First-principles data

When CaZn2N2 (P-3m1) is measured, the band gap is 1.92 eV (trigonal, isostructural to CaMg2N2, ceramic, 300 K, photoluminescence). HSE gives trigonal CaZn₂N₂ (space group P3̄m1) a theoretical direct gap Eg^dir of 1.95 eV.